DFT results

When the copper cadmium oxide CuCdO₂ (P2/c, monoclinic) is calculated with r2SCAN+U, the volume is 11.7 Å3/atom.
We ran r2SCAN+rVV10 on nickel sulphide (NiS) (P-3m1, trigonal) and found that its volume is 16.0 Å3/atom. Experiment gives NiS (R3m) a volume of 14.02 Å³/atom (diffraction).
We ran r²SCAN on the cobalt palladium boride Co₆Pd₂B (P4/mmm, tetragonal) and found that its volume is 11.9 Å3/atom.
We ran r2SCAN+U on the titanium ruthenium oxide TiRuO₄ (Cc, monoclinic) and found that its volume is 10.6 Å3/atom.